Simulation summary

1. stannous sulfide in Ama2, orthorhombic: DFT (r2SCAN) mh* along the heaviest direction 0.67 m_0, splitting between the top two valence bands at the VBM 1.59 eV, closest approach in energy of the next band to the lowest conduction band in the vicinity of the CBM 2.59 eV, minimum splitting between the top two valence bands near the VBM 1.18 eV, mean in-plane me* (r²SCAN) 0.79 m_0; vs lab value: SnS (orthorhombic, Pnma): hole mass 0.95 m_e (density-of-states)
2. CaTi3Bi4 in Fmmm, orthorhombic: DFT (r2SCAN) density ρ 8.68 g/cm³, decomposition energy ΔEd (compound minus competing phases) -51 meV per atom, atomization energy per atom 3.61 eV per atom, density of states at the Fermi level 0.34 per eV per atom
3. TaGeSb in P4/nmm: DFT (r2SCAN) ΔHf -0.21 eV per atom
4. Fe4ZnB4 in P-4m2: PBEsol, Reuss's bound at 300 K BR (300 K, PBEsol) 207.5 GPa
5. Li2PbSiO4 in I-42m, tetragonal: DFT (r2SCAN) density ρ 5.66 g/cm³, decomposition energy ΔEd (compound minus competing phases) 40 meV per atom, atomization energy per atom 5.07 eV per atom
6. Ba3SrTa2O9 in P-3m1, trigonal: r2SCAN+rVV10 cell volume per atom 15.3 A^3/atom; vs lab value: Ba3SrTa2O9 (P63/mmc): volume 16.34 Å³/atom (diffraction)
7. RhOsO4 in Cmmm, orthorhombic: DFT (r2SCAN) ΔHf -1.11 eV per atom
8. cubic Rb2AgSbCl6: DFT (r2SCAN) mh* along the heaviest direction 0.454 m_0, splitting between the top two valence bands at the VBM 1.31 eV, largest effective mass of either carrier type along any direction 0.45 m_0, maximum DOS mass md* of the two carrier types 1.23 m_0